LiNbO3-type ZnGeO3 (R3c), Rh_Ge, 25% Rh / r2SCAN+D3(BJ) / computed width of the largest electronic gap close to E_F 1.872 eV / computed energy separation between the highest filled and lowest empty states 0.000 eV
CsPH (P1) / DFT-HSE06 / computed width of the largest electronic gap close to E_F 2.731 eV / computed energy separation between the highest filled and lowest empty states 2.731 eV
Pb6S2Se3Te (P-1), neutral V_Pb (next to 2 S, 3 Se and 1 Te), 36-atom cell / DFT-PBEsol / computed width of the largest electronic gap close to E_F 0.414 eV / computed energy separation between the highest filled and lowest empty states 0.000 eV
Sr3NiPtO6 (R-3c), neutral Pt_i, 44-atom cell / DFT-PBEsol (remark: doubtful) / computed width of the largest electronic gap close to E_F 0.422 eV
BaSr2ZnF8 (P2/m), neutral V_Sr, 36-atom cell / HSEsol / computed width of the largest electronic gap close to E_F 6.662 eV / computed energy separation between the highest filled and lowest empty states 0.000 eV / total spin magnetic moment of the cell 2 μB / largest local magnetic moment (spin contribution) 0.184 μB
InGaAl2N4 (I-4), Hg_Al (site 1 of 2), 1 in 8 / LAK / computed width of the largest electronic gap close to E_F 1.405 eV / computed energy separation between the highest filled and lowest empty states 0.000 eV
LiBC4N4 (P-43m) / r2SCAN+rVV10 / computed width of the largest electronic gap close to E_F 6.819 eV / computed energy separation between the highest filled and lowest empty states 6.819 eV
RbHSeO4 (P1), neutral O vacancy (site 3 of 12), 42-atom cell / DFT-HSE06 / computed width of the largest electronic gap close to E_F 4.601 eV / computed energy separation between the highest filled and lowest empty states 4.601 eV
Y6ScInN8 (P2/m), neutral Sc_i, 32-atom cell / DFT-r2SCAN / computed width of the largest electronic gap close to E_F 1.141 eV / computed energy separation between the highest filled and lowest empty states 0.000 eV
Sr2AlGeAs (P-1), neutral V_Al, 30-atom cell / DFT-PBEsol / computed width of the largest electronic gap close to E_F 0.255 eV / computed energy separation between the highest filled and lowest empty states 0.000 eV
cinnabar-type CdTe / r2SCANh / computed width of the largest electronic gap close to E_F 1.031 eV / computed energy separation between the highest filled and lowest empty states 1.031 eV; vs measured: CdTe (zincblende, F-43m): band gap 1.4 eV
Y2NiZnO6 (R-3), Cd_Zn, 1 in 4 / DFT-HSE06 / computed width of the largest electronic gap close to E_F 2.431 eV / computed energy separation between the highest filled and lowest empty states 2.431 eV
Al6PAs5 (C2), neutral V_Al (site 1 of 3), 48-atom cell / DD-r2SCANH / computed width of the largest electronic gap close to E_F 1.025 eV / computed energy separation between the highest filled and lowest empty states 0.905 eV / total spin magnetic moment of the cell 3 μB / largest local magnetic moment (spin contribution) 0.321 μB
NaBi2TaO6 (R3), neutral Ta_Na, 40-atom cell / DFT (LDA) (remark: doubtful: the moment doesn't fit the electron count, so bands are partly filled on this k-mesh) / computed width of the largest electronic gap close to E_F 1.245 eV / computed energy separation between the highest filled and lowest empty states 0.000 eV
wurtzite-derived MgGeN2, As_N (site 2 of 2), 1 in 16 / DFT-r2SCAN / computed width of the largest electronic gap close to E_F 2.437 eV / computed energy separation between the highest filled and lowest empty states 2.437 eV; vs measured: MgGeN2 (Pna21): band gap 4.28 eV (film, optical transmittance)
Cu2Al2SSe3 (C2) / r2SCAN+D3(BJ) / computed width of the largest electronic gap close to E_F 1.675 eV / computed energy separation between the highest filled and lowest empty states 1.675 eV
RbAuI4O12 (P1), neutral Au_i, 36-atom cell / WC (remark: doubtful) / computed width of the largest electronic gap close to E_F 1.061 eV; vs measured: undoped RbAuI4O12 (C2): band gap 2.5 eV
Cs2TaSBr5 (I4mm) / optB88-vdW / computed width of the largest electronic gap close to E_F 1.756 eV / computed energy separation between the highest filled and lowest empty states 1.756 eV
CsCuC2 (P4_2/mmc), neutral V_C, 32-atom cell / DFT-HSE06 / computed width of the largest electronic gap close to E_F 2.407 eV / computed energy separation between the highest filled and lowest empty states 2.407 eV / total spin magnetic moment of the cell 2 μB
gamma-InSe (R3m), Ti substituting for Se (site 1 of 2), 1 in 14 / RS-DDH / computed width of the largest electronic gap close to E_F 1.586 eV / computed energy separation between the highest filled and lowest empty states 1.586 eV; vs measured: undoped InSe (γ, R3m): band gap 1.29 eV
LaCoPoO6 (P312) / DFT-HSE06 / computed width of the largest electronic gap close to E_F 2.804 eV / computed energy separation between the highest filled and lowest empty states 2.804 eV
Ga2SSe2 (I4_1md) / RS-DDH / computed width of the largest electronic gap close to E_F 3.178 eV / computed energy separation between the highest filled and lowest empty states 3.178 eV
SnS2 (C2/m) / N12-SX / computed width of the largest electronic gap close to E_F 3.236 eV / computed energy separation between the highest filled and lowest empty states 3.236 eV; vs measured: SnS2 (P-3m1): band gap 2.2 eV (298 K, direct)
BaPb2F5I (P4/nmm), Bi_Pb (4-fold site), 1 in 8 / DSH / computed width of the largest electronic gap close to E_F 2.725 eV / computed energy separation between the highest filled and lowest empty states 1.627 eV / total spin magnetic moment of the cell 1 μB / largest local magnetic moment (spin contribution) 0.230 μB